Calculated properties

Formula & Symmetry & Case & Method & Remark & Result & experiment \\
\hline
ordered Sn0.5Si0.125Ge0.375 & P3m1, No. 156 & (0001) in-plane biaxial strain of +1.5% & GGA-PBE & - & E(ε) − E(0) 4.194 meV/atom; average in-plane stress (tensile positive) 1.540 GPa & - \\
B2PN & P-4m2 & - & RPBE & - & m_h* (harmonic average over directions) 0.289 m_e & - \\
HfZrCN & Cm & +1.6% uniaxial strain along [100] & vdW-DF-cx & - & average DOS within approximately ±0.4 eV of the Fermi level 0.232 states/eV per atom & - \\
ordered HgS0.5Se0.5 & P-4m2, No. 115 & (001) in-plane biaxial strain of +1% & MACE-MPA-0 (machine-learned potential) & without LO-TO splitting & highest Γ-point phonon frequency 198 1/cm & - \\
La3Sc & Imm2, No. 44 & +2.4% axial strain along [010] at fixed cross-section & r²SCAN & doubtful: the average over energy may be far from the value at the Fermi level itself, and can even change the other way & average DOS within approximately ±0.2 eV of the Fermi level 1.641 states/eV per atom & - \\
ordered GaSb0.75P0.25 & P-43m, No. 215 & (001) in-plane biaxial strain of +1% & PET-OMat-S (machine-learned potential) & - & E(ε) − E(0) 1.391 meV/atom; average in-plane stress (tensile positive) 0.791 GPa & - \\
In2GaAl3N6 & Cm & +1.2% uniaxial strain along [100] & GGA-PBEsol & - & lattice parameter a 12.15 Å; unit-cell parameter b 3.237 Å; unit-cell parameter c 7.703 Å; volumetric mass density 5.262 g/cm3; average nearest-neighbor distance ⟨d_NN⟩ 1.943 Å; shortest N nearest-neighbour distance 1.886 Å & - \\
WO3 & P4/nmm & -1% biaxial strain in the (001) plane & GGA-PBEsol & - & average volume per atom 14 Å3/atom & unstrained WO3 (P4/nmm): volume 13.83 Å³/atom (diffraction) \\
CoNiB & Fmmm & -1.2% biaxial strain in the (100) plane & GGA-PBEsol & - & net magnetization 0.2 Bohr magnetons per atom & - \\
Al4P2AsSb & Cm, No. 8 & - & GFN1-xTB (tight binding) & - & Debye characteristic temperature from elastic data 347.8 K & - \\
VNiCu & Imm2, No. 44 & uniaxial strain ∥ [001]: +3% & GGA-PBEsol & - & average volume per atom 12 Å3/atom & - \\
Pd3Li & Pm-3m, No. 221 & - & PET-OMAD-S (machine-learned potential) & - & average volume per atom 14 Å3/atom & - \\
MoRuN2 & Cmc21 & -2% biaxial strain in the (001) plane & GGA-PBE & - & maximum first-shell Mo–neighbour separation r_max 2.271 Å; strain component in the direction normal to (001) 1.631 % & - \\
GeSnSSe3 & - & nanosheet & GGA-PBEsol & doubtful & ionization potential 5.7 eV & - \\
WS2 & P63/mmc, No. 194 & (0001) in-plane biaxial strain of -1% & LDA & - & calculated smallest direct gap 1.954 eV & unstrained WS2 (P63/mmc): smallest direct gap 2.0 eV (300 K, A exciton transition energy, exciton binding not added) \\
TiSSe & - & nanosheet, both in-plane lattice constants changed by -2.4% & GGA-PBE & - & calculated electronic band gap 0.0 eV & - \\
VNbO4 & Cmmm, No. 65 & uniaxial strain ∥ [100]: -3% & MACE-MPA-0 (machine-learned potential) & - & average volume per atom 11 Å3/atom & - \\
ordered InP0.5Sb0.5 & P3m1, No. 156 & - & r²SCAN & - & average DOS within approximately ±0.2 eV of the Fermi level 0.027 states/eV per atom & - \\
ordered Mg0.5Zn0.5O & P3m1, No. 156 & external pressure of 4 GPa & GGA-PBEsol & - & lowest optical phonon frequency at Γ (imaginary shown as negative) 130.2 1/cm; relative permittivity ε_r (electronic contribution, averaged over directions) 3.761 & - \\
ordered CdS0.5Se0.5 & P3m1, No. 156 & - & HSE06 & - & calculated smallest direct gap 1.764 eV & - \\
BiSbO4 & P-4m2 & - & MACE-MPA-0 (machine-learned potential) & - & average volume per atom 13 Å3/atom & BiSbO4 (C2/c): volume 12.86 Å³/atom (293 K, diffraction) \\
ordered Si0.5Ge2.5N4 & Pm, No. 6 & - & r²SCAN & - & calculated smallest direct gap 2.930 eV & - \\
InGa3As4 & Amm2 & +3% biaxial strain in the (001) plane & SevenNet-0 (machine-learned potential) & without LO-TO splitting & highest Γ-point phonon frequency 212 1/cm & - \\
ZrTa3C4 & C2/m, No. 12 & (001) in-plane biaxial strain of +1% & r²SCAN & - & average DOS within approximately ±0.4 eV of the Fermi level 0.281 states/eV per atom; E(ε) − E(0) 4.821 meV/atom; average in-plane stress (tensile positive) 6.671 GPa & - \\
Au2PdInSn4 & P2/m, No. 10 & - & r²SCAN & - & average nearest-neighbor distance at the 8-coordinate Pd site 2.763 Å & - \\
GeYSb3Te7 & P3m1, No. 156 & - & GGA-PBEsol & - & m_h* (harmonic average over directions) 0.122 m_e & - \\
PbSi2C2Sn & P3m1, No. 156 & - & GGA-PBEsol & - & average DOS within approximately ±0.2 eV of the Fermi level 0.284 states/eV per atom & - \\
hexagonal diamond Si & P63/mmc, No. 194 & - & Tersoff (force field) & - & G_VRH 51.96 GPa; E_VRH 132.4 GPa; c11 172.3 GPa; c12 69.28 GPa; c13 51.80 GPa; c33 189.8 GPa & Si (Fd-3m): Young's modulus 169 GPa (single crystal, bulk crystal); Si (phase not stated): shear modulus 66.5 GPa (isotropic average) \\
Sr2ZrNbO6 & P4/mmm, No. 123 & - & GGA-PBEsol & - & average DOS within approximately ±0.2 eV of the Fermi level 0.229 states/eV per atom & - \\
HfWO5 & Cm, No. 8 & - & GGA-PBEsol & doubtful & effective mass of electrons 0.67 m_e & - \\
double perovskite Ba2LiReO6 & Fm-3m & - & SevenNet-0 (machine-learned potential) & - & average volume per atom 14 Å3/atom & - \\
Mg14AlSb & P-6m2, No. 187 & - & optB88-vdW & - & average volume per atom 22 Å3/atom & - \\